DFT results

the TaGeSi(11-21) surface in P3212 was studied in r2SCAN, where its surface energy equals 1.72 J/m2. Within r2SCAN, Be2Si2As3P in C2 is found to have an energy of formation of -0.33 eV/atom. Within HSE06, Si2BP in I-42d is found to have a computed band gap of 0.94 eV. Al4CO4 (aluminum tetraoxycarbide) in Cmc21 was studied in r2SCAN, where its energy of formation equals -2.51 eV/atom. As measured, it has a formation enthalpy of -2303 kJ/mol, or -2.652 eV/atom (powder, 298.15 K, vapour pressure measurements).